HISS predicts that Ag8Al [I4/mmm] has a DOS within ~0.2 eV of EF of 0.226 states/eV per atom. OFR2 gives Ba2O [P4/nmm] a DOS within ~0.2 eV of EF of 0.612 states/eV per atom. DFT-r2SCAN gives CuW3 [Pm-3n] (fixed W3Al cell) a DOS within ~0.2 eV of EF of 0.758 states/eV per atom. DFT-PBEsol predicts that YScHf [I4mm] has a DOS within ~0.2 eV of EF of 1.530 states/eV per atom, a ⟨vF⟩ of 2.268 10⁵ m/s, a Hill shear modulus of 29.47 GPa, an isotropic Young's modulus in the Voigt–Reuss–Hill (VRH) scheme of 75.92 GPa, a stiffness matrix element C11 of 113.9 GPa and a stiffness matrix element C12 of 14.73 GPa. DFT-r2SCAN gives Cu4PdSr [P-6m2] a DOS within ~0.2 eV of EF of 0.281 states/eV per atom. DFT-HSE06 gives In2Rh2Sn [P-3m1] (biaxial ε∥ = -3%, (0001) plane) a DOS within ~0.2 eV of EF of 0.306 states/eV per atom and a mean in-plane stress σ∥ (positive = tensile) of -7.373 GPa. DFT-r2SCAN gives Ga2Hg2Sr [I4/mmm] a DOS within ~0.2 eV of EF of 0.353 states/eV per atom. HISS predicts that TaCoGe [P4/nmm] has a DOS within ~0.2 eV of EF of 0.233 states/eV per atom. DFT-PBEsol gives CGaSc2Ti [P4/mmm] a DOS within ~0.2 eV of EF of 0.470 states/eV per atom, a Hill shear modulus of 98.93 GPa, an isotropic Young's modulus in the Voigt–Reuss–Hill (VRH) scheme of 234.3 GPa, a stiffness matrix element C11 of 278.4 GPa, a stiffness matrix element C12 of 30.53 GPa and a stiffness matrix element C13 of 47.31 GPa. HISS gives Au3Nb2Ta [P4/mmm] a DOS within ~0.2 eV of EF of 0.449 states/eV per atom. DFT-PBEsol predicts that La2Li3Ru [R-3m] (fixed La2RuZn3 cell) has a DOS within ~0.2 eV of EF of 0.740 states/eV per atom, a direction-averaged Drude plasma frequency of 3.449 eV, an in-plane Drude plasma frequency of 3.558 eV, a c-axis unscreened plasma energy of 3.221 eV, a bulk resistivity × MFP, directional mean of 14.63 10⁻¹⁶ Ω m² and a ρλ perpendicular to the c-axis of 13.38 10⁻¹⁶ Ω m². AM05 predicts that AgCaCuSi2 [I-4m2] (pressurized to 1.5 GPa) has a DOS within ~0.2 eV of EF of 0.278 states/eV per atom. r2SCAN+SOC gives Mg3AgCu2 [P4/mmm] a DOS within ~0.2 eV of EF of 0.293 states/eV per atom. DFT-PBEsol gives Al2AsIn2N3 [Pm] (biaxial ε∥ = -2%, (001) plane) a DOS within ~0.2 eV of EF of 0.136 states/eV per atom, a strain energy per atom of 8.373 meV per atom and a mean in-plane stress σ∥ (positive = tensile) of -4.364 GPa. TM predicts that MoNbP3V [R3] has a DOS within ~0.2 eV of EF of 0.498 states/eV per atom. DFT-PBEsol predicts that CoNi4Pd [Cmmm] (biaxial ε∥ = +1.5%, (001) plane) has a DOS within ~0.2 eV of EF of 1.391 states/eV per atom, a degree of spin polarisation around EF of -79.03 %, a max. atomic spin moment ms of 1.870 Bohr magnetons, a strain energy per atom of 4.200 meV per atom and a mean in-plane stress σ∥ (positive = tensile) of 3.822 GPa. MS1 gives AgAl2Cu [Cmme] (fixed IrCuAl2 cell) a DOS within ~0.2 eV of EF of 0.308 states/eV per atom. vdW-DF gives MnPbY [P6_3/mmc] a DOS within ~0.2 eV of EF of 1.187 states/eV per atom, a degree of spin polarisation around EF of -48.38 % and a max. atomic spin moment ms of 3.765 Bohr magnetons. DFT-PBEsol predicts that CaCo2Zr2 [I4/mmm] has a DOS within ~0.2 eV of EF of 0.816 states/eV per atom, a Hill shear modulus of 31.23 GPa, an isotropic Young's modulus in the Voigt–Reuss–Hill (VRH) scheme of 84.88 GPa, a stiffness matrix element C11 of 136.1 GPa, a stiffness matrix element C12 of 96.82 GPa and a stiffness matrix element C13 of 78.86 GPa. DFT-PBEsol gives Co2P2Zr [P-3m1] a DOS within ~0.2 eV of EF of 0.829 states/eV per atom. r2SCAN+SOC gives L10 iron platinum [P4/mmm] (pressurized to 12 GPa) a DOS within ~0.2 eV of EF of 0.573 states/eV per atom, a max. atomic spin moment ms of 3.171 Bohr magnetons and a largest orbital moment magnitude on any atom of 0.056 Bohr magnetons. When FePt (P4/mmm) is measured, the ordered moment is 2.8 μB (for Fe, by neutron diffraction, on a bulk sample). WC predicts that D022 Ni3V has a DOS within ~0.2 eV of EF of 0.671 states/eV per atom and a ⟨vF⟩ of 2.711 10⁵ m/s. BEEF-vdW gives LaZr3 [Cmmm] a DOS within ~0.2 eV of EF of 1.484 states/eV per atom and a ⟨vF⟩ of 3.456 10⁵ m/s. r2SCAN-L gives Pt2Mo-type VNi2 [Immm] (-0.8% biaxial strain in the (001) plane) a DOS within ~0.2 eV of EF of 0.840 states/eV per atom and a ⟨vF⟩ of 3.524 10⁵ m/s.